First-principles data

We ran mBEEF on the rubidium manganese oxide Rb3MnO4 (I-42m) (under an applied pressure of 1 GPa) and found that its highest spin magnetic moment among all atomic sites is 1.680 Bohr magnetons.
When the tantalum ruthenium nickel silicide TaRuNiSi3 (R3m) is calculated with DFT-r2SCAN, the density of states within about 0.2 eV of the Fermi energy is 0.360 states/eV per atom.
When ZrZnPbAl (Pmmm) (-1.6% biaxial strain in the (001) plane) is calculated with DFT-r2SCAN, the d_max from Pb to its first coordination shell is 3.076 Å and the lattice strain perpendicular to the (001) planes is 1.845 %.
We ran DFT-PBEsol on MgVF6 (C2/m) and found that its total magnetic moment per atom is 0.12 μB/atom.
When V3Si2C2N3 (R3m) is calculated with SevenNet-l3i5 (machine-learned potential), the formation enthalpy is -0.51 eV/atom.
We ran DFT-HSE06 on C14H18Br2At2N2 (P-1) (under an applied pressure of 4.5 GPa) (remark: doubtful: the cell isn't fully relaxed) and found that its calculated energy band gap is 3.17 eV.
We ran v2-sregTM on intermetallic Fe2PtNi9 (P4/mmm) and found that its density of states within about 0.4 eV of the Fermi energy is 0.926 states/eV per atom, its spin polarization near the Fermi level is -56.86 % and its highest spin magnetic moment among all atomic sites is 2.910 Bohr magnetons.
When NbW8 (I4/mmm) is calculated with MACE-MPA-0 (machine-learned potential), the c44 is 128.5 GPa, the Poisson's ratio (Voigt–Reuss–Hill average) is 0.320, the longitudinal sound velocity vl (polycrystalline) is 5.530 km s⁻¹, the isotropic aggregate VS is 2.848 km s⁻¹ and the Debye temperature derived from elastic moduli is 374.8 K.
We ran DFT (LDA) on the nickel boride Ni5B2 (Cmmm) (spin-polarized, FM) and found that its density of states within about 0.4 eV of the Fermi energy is 0.996 states/eV per atom, its spin polarization near the Fermi level is -10.98 % and its highest spin magnetic moment among all atomic sites is 0.259 Bohr magnetons.
When the hafnium vanadium telluride Hf2VTe6 (C2/m) is calculated with BEEF-vdW, the density of states within about 0.2 eV of the Fermi energy is 0.532 states/eV per atom, the spin polarization near the Fermi level is 66.37 % and the highest spin magnetic moment among all atomic sites is 1.681 Bohr magnetons.
Experiment gives C4H8CuN2O4 (P21/c) a volume of 8.43 Å³/atom (298 K, diffraction). We ran HSE06+D3 on C4H8CuN2O4 (P2_1/c) and found that its atomic volume is 8.3 Å3/atom.
We ran RPA@PBEsol on intermetallic Ti2CrRu (Fm-3m) (remark: doubtful: it includes the strain energy of another functional's geometry) and found that its formation enthalpy is -0.34 eV/atom.
When ordered SnZnSe0.5Te1.5 (P3m1) is calculated with DFT-r2SCAN, the calculated density is 4.936 g/cm^3, the mean nearest-neighbor separation is 2.699 Å, the lattice constant a is 4.269 Å, the unit cell dimension c is 17.69 Å and the mean distance d_avg of the 3 nearest atoms from the Sn site is 2.899 Å.
When MnNiSi (orthorhombic Co2P type, Pnma) is measured, the saturation moment per atom is 0.837 μB (powder, Faraday method). We ran DFT-PBEsol on Ni2In-type MnNiSi and found that its total magnetic moment per atom is 0.78 μB/atom.
When Li2TiI6 (P-31m) is calculated with PET-OMAD-S+D3(BJ) (machine-learned potential) (remark: without LO-TO splitting), the top zone-centre optical mode is 306 cm-1.
When the strontium yttrium selenide SrY4Se5 (R-3m) is calculated with DFT (LDA), the density of states within about 0.2 eV of the Fermi energy is 0.387 states/eV per atom.